Calculated properties

With hybrid DFT (HSE06), we obtain for Vac_{Ru}⁰ in LaYRu4 [No. 216] (supercell of 24 atoms) a density of states within about 0.4 eV of the Fermi level of 0.719 states/eV per atom.

Calculations on Si_{Al} (12-fold site) in Au7Al5 [No. 12] (substituted fraction x = 1/15) with hybrid DFT (HSE06) yield a density of states within about 0.4 eV of the Fermi level of 0.211 states/eV per atom.

With OFR2, we obtain for MnFeB2 [No. 26] a net magnetic moment of 0.8 μB per atom. In experiments on MnFeB2 (alloy, Pnma), the saturation moment per atom is 0.6816 μB (magnetometry).

With MACE-MPA-0+D3(BJ) (machine-learned potential), we obtain for LiO [No. 187] an elastic constant C44 of 12.16 GPa and a Poisson's ratio (Hill average) of 0.279.